Simulation summary

[AM05] ordered Zr0.2Ti0.8N (Immm): N(E) within ~0.2 eV of E_F = 0.410 states/eV per atom
[GGA-PBE] AgAlSn (I4mm), constrained to the AgInSn lattice (remark: doubtful): N(E) within ~0.2 eV of E_F = 0.443 states/eV per atom, mean magnitude of the group velocity on the Fermi surface = 10.44 10⁵ m/s
[DFT-LDA] L12 ZrIr3 (Pm-3m), +1% biaxial strain in the (001) plane, other dimensions held: N(E) within ~0.2 eV of E_F = 0.744 states/eV per atom, mean magnitude of the group velocity on the Fermi surface = 4.865 10⁵ m/s
[GGA-PBE] Ta6Mo (C2/m): N(E) within ~0.2 eV of E_F = 1.081 states/eV per atom
[RPBE] manganese selenide (MnSe) (P63/mmc), +2.4% (11-20) biaxial strain (remark: not the ground state): N(E) within ~0.2 eV of E_F = 0.636 states/eV per atom, mean magnitude of the group velocity on the Fermi surface = 4.134 10⁵ m/s, spin polarization near the Fermi level = 4.99 %, maximum local spin moment = 3.726 Bohr magnetons
[DFT-LDA] La2FeCoSi2 (P-4m2), -0.75% (001) biaxial strain (remark: doubtful: the average over energy may be far from the value at the Fermi level itself, and can even change the other way): N(E) within ~0.2 eV of E_F = 0.474 states/eV per atom
[r2SCAN meta-GGA] TiPtSe4 (P2/m) (remark: doubtful): N(E) within ~0.2 eV of E_F = 0.143 states/eV per atom
[GGA-PBE] BiPd (P63/mmc): N(E) within ~0.2 eV of E_F = 0.491 states/eV per atom, mean magnitude of the group velocity on the Fermi surface = 8.206 10⁵ m/s
[GGA-PBE] iron palladium (FePd) (Pm-3m) (remark: not the ground state): N(E) within ~0.2 eV of E_F = 1.459 states/eV per atom, spin polarization near the Fermi level = -84.04 %, maximum local spin moment = 3.154 Bohr magnetons; vs experiment: FePd (P4/mmm): ordered moment = 3.01 μB (for Fe, extrapolated from room temperature to 0 K, by neutron diffraction)
[GGA-PBE] Pd4GeSi3 (Pm): N(E) within ~0.2 eV of E_F = 0.297 states/eV per atom
[DFT-LDA] Cu2NI (I-4m2), under 6 GPa: N(E) within ~0.2 eV of E_F = 0.640 states/eV per atom, mean magnitude of the group velocity on the Fermi surface = 3.647 10⁵ m/s
[GGA-PBE] ordered W0.75Mo0.25 (P2/m): N(E) within ~0.2 eV of E_F = 0.496 states/eV per atom, mean magnitude of the group velocity on the Fermi surface = 7.255 10⁵ m/s, unscreened plasma energy averaged over polarisation directions = 7.468 eV, ρ × λ (directional average) = 7.967 10⁻¹⁶ Ω m²
[GGA-PBE] HgSnS2 (P4mm) (remark: doubtful): N(E) within ~0.2 eV of E_F = 0.202 states/eV per atom
[GGA-PBEsol] NbMoSe2Te2, 2D sheet: N(E) within ~0.2 eV of E_F = 0.455 states/eV per atom
[r2SCAN+rVV10] L12 NbRu3 (Pm-3m), at 5 GPa: N(E) within ~0.2 eV of E_F = 1.019 states/eV per atom, mean magnitude of the group velocity on the Fermi surface = 5.297 10⁵ m/s
[GGA-PBE] Co2NiAgAl4 (Pmmm), -0.5% [100] uniaxial strain: N(E) within ~0.2 eV of E_F = 0.391 states/eV per atom, spin polarization near the Fermi level = 2.43 %, maximum local spin moment = 0.596 Bohr magnetons
[GGA-PBE] Fe4Pd2PtNi (C2/m): N(E) within ~0.2 eV of E_F = 0.655 states/eV per atom, spin polarization near the Fermi level = -54.31 %, maximum local spin moment = 2.866 Bohr magnetons
[RPBE] Mo2VS4Se2, sheet: N(E) within ~0.2 eV of E_F = 0.453 states/eV per atom
[WC] Sc2RuFeO6 (R3): N(E) within ~0.2 eV of E_F = 0.514 states/eV per atom, spin polarization near the Fermi level = 57.97 %, maximum local spin moment = 3.561 Bohr magnetons
[rVV10] germanium monosulfide (GeS) (F-43m) (remark: doubtful): N(E) within ~0.2 eV of E_F = 0.122 states/eV per atom
[PBE+D3(BJ)] Sb2AsPF (C2/m), +2% biaxial strain parallel to (001), zero out-of-plane strain: N(E) within ~0.2 eV of E_F = 0.164 states/eV per atom, strain energy = 4.690 meV/atom, avg. in-plane stress (+ = tension) = 1.759 GPa
[LAK] FeB-type hafnium monosilicide: N(E) within ~0.2 eV of E_F = 0.196 states/eV per atom
[WC] LuVO3 (Pm-3m): N(E) within ~0.2 eV of E_F = 0.532 states/eV per atom, spin polarization near the Fermi level = 19.39 %
[PW91] SnCd2Se3 (I4/mmm), +1.2% (100) biaxial strain: N(E) within ~0.2 eV of E_F = 0.171 states/eV per atom
[DFT-LDA] ordered Mg0.75Cd0.25 (Pm-3m), constrained to the Mg3Tm lattice: N(E) within ~0.2 eV of E_F = 0.502 states/eV per atom, mean magnitude of the group velocity on the Fermi surface = 10.56 10⁵ m/s
[GGA-PBE] cubic SrNbO3, -0.75% (110) biaxial strain: N(E) within ~0.2 eV of E_F = 0.245 states/eV per atom, strain energy = 1.505 meV/atom, avg. in-plane stress (+ = tension) = -2.227 GPa
[GGA-PBEsol] FeNi2 (Cmmm): N(E) within ~0.2 eV of E_F = 0.846 states/eV per atom, spin polarization near the Fermi level = -62.23 %, maximum local spin moment = 2.780 Bohr magnetons
[GFN1-xTB (tight binding)] niobium monosulfide (NbS) (F-43m): N(E) within ~0.2 eV of E_F = 5.025 states/eV per atom, mean magnitude of the group velocity on the Fermi surface = 0.632 10⁵ m/s
[SCAN] tetragonal CsO2 (I4/mmm), +1% biaxial strain in the (001) plane: N(E) within ~0.2 eV of E_F = 2.303 states/eV per atom, mean magnitude of the group velocity on the Fermi surface = 0.926 10⁵ m/s, strain energy = 0.519 meV/atom, avg. in-plane stress (+ = tension) = 0.597 GPa
[WC] vanadium nitride (VN) (P63/mmc): N(E) within ~0.2 eV of E_F = 0.483 states/eV per atom, mean magnitude of the group velocity on the Fermi surface = 2.682 10⁵ m/s, total energy with respect to the NaCl-type structure = -91.38 meV/atom
[GGA-PBEsol] CuPAsI (Pmm2): N(E) within ~0.2 eV of E_F = 0.377 states/eV per atom, mean magnitude of the group velocity on the Fermi surface = 7.099 10⁵ m/s
[r2SCAN+rVV10] MnRh2Ti (Fm-3m): N(E) within ~0.2 eV of E_F = 0.276 states/eV per atom, spin polarization near the Fermi level = 19.52 %, maximum local spin moment = 3.971 Bohr magnetons